Crystal & Symmetry & Case & Theory & Remark & Result & measured \\
\hline
Mg5Au & R32 & (10-10) face, 4.6 Å film & DFT-LDA & - & electronic density of states near the Fermi level (within about 0.2 eV) 0.499 states/eV per atom & - \\
alpha-quartz silicon dioxide & P3221 & - & non-SCC DFTB (tight binding) & - & mean atomic volume 12.3 Å^3/atom & volume = 12.55 Å³/atom (diffraction) \\
ScHO2 & Cmc21 & - & GLLB-SC & doubtful & directionally averaged hole effective mass (harmonic mean) 1.333 m0 & - \\
HfMoN2 & P-6m2 & - & PET-OMAD-S (machine-learned potential) & - & lowest optical-branch frequency at the BZ center (negative for an imaginary mode) 144.0 cm-1 & - \\
copper(II) telluride & Fm-3m & (1 1 0) face, 3.8 Å film & DFT-LDA & - & E_vac − EF 5.24 eV & - \\
Sn2PtS2Se4 & Cm & sheet, 1 layer & rev-vdW-DF2 & - & calculated Eg 1.04 eV & - \\
TiAl4 & C2/m & (0 0 1) face, 10.2 Å film & DFT-LDA & - & γ_surf 1.43 J/m2 & - \\
cubic rubidium tetrahydroborate & F-43m & (0 0 1) face, 13.9 Å film & hybrid DFT (HSE06) & - & calculated Eg 6.73 eV & - \\
TiRuO4 & P-421m & - & AM05 & - & electronic density of states near the Fermi level (within about 0.4 eV) 0.516 states/eV per atom & - \\
molybdenum diselenide & - & Nb replacing Mo in a sheet, 8.33% Nb & WC & doubtful: the k-mesh, or the interpolation on it, may be too coarse & E_vac − EF 5.38 eV & - \\
YScP2O8 & I-4m2 & - & DFT (PBE) & - & directionally averaged hole effective mass (harmonic mean) 2.710 m0; G_VRH 62.96 GPa; aggregate Young's modulus Y (VRH) 164.6 GPa; highest zone-center phonon frequency of the computed cell 1048 cm-1; Hill-averaged Poisson ratio 0.307; vL (polycrystal) 7.618 km/s & - \\
Ti2BC & P21/m & (010) surface, 9.1 Å film & DFT (r2SCAN) & - & E_vac − EF 3.81 eV & - \\
In2GaAl3Sb6 & C2 & - & DFT (PBE) & - & mean atomic volume 32.1 Å^3/atom & - \\
Al3InAsSb3 & R3m & (11-20) face, 17.3 Å film & DFT (PBEsol) & - & γ_surf 0.88 J/m2 & - \\
t-zirconium dioxide & - & (1 0 0) face, 5.4 Å film & DFT (PBEsol) & - & VBM depth below vacuum 4.74 eV & - \\
magnesium aluminum hydride & P-3m1 & sheet, 3 layers & hybrid DFT (HSE06) & - & calculated minimum direct band gap 6.149 eV & - \\
SrRu2As2 & I4/mmm & (1 0 0) face, 6.2 Å film & r²SCAN+SOC & - & electronic density of states near the Fermi level (within about 0.2 eV) 0.507 states/eV per atom & - \\
Hf3ZrO8 & Immm & (010) surface, 6.9 Å film & DFT (PBE) & - & electron affinity χ 3.41 eV & - \\
Si3Ge3N8 & Pm & neutral N vacancy (site 5 of 8), 28-atom cell & PBEsol+D3(BJ) & doubtful & net μ_spin per cell 0.399 Bohr magnetons; largest local magnetic moment (spin contribution) 0.106 Bohr magnetons & - \\
MgScGaO4 & Imma & neutral Mg vacancy, 28-atom cell, from the pure elements & DFT (r2SCAN) & - & ΔEf 9.46 eV & - \\
gadolinium mononitride & Fm-3m & (0 0 1) face, 5.0 Å film & DFT (PBE) & - & electronic density of states near the Fermi level (within about 0.2 eV) 0.019 states/eV per atom; largest local magnetic moment (spin contribution) 6.791 Bohr magnetons & - \\
boron nitride & P-6m2 & sheet, 1 layer & revTPSS & doubtful: it includes the strain energy of another functional's geometry & E_f -1.21 eV/atom & - \\
Ga6P2As3Sb & P3m1 & - & PBEsol0 & doubtful & calculated widest band gap in the vicinity of the Fermi level 0.710 eV; calculated E_gap (HOMO-LUMO) 0.710 eV & - \\
AlInB3N5 & Cm & - & DFT (PBEsol) & - & directionally averaged hole effective mass (harmonic mean) 0.906 m0; G_VRH 156.1 GPa; aggregate Young's modulus Y (VRH) 390.7 GPa; highest zone-center phonon frequency of the computed cell 983.1 cm-1; formation energy referenced to the Imm2 phases of Al2B3N5 and In2B3N5 21.82 meV/atom; Hill-averaged Poisson ratio 0.251 & - \\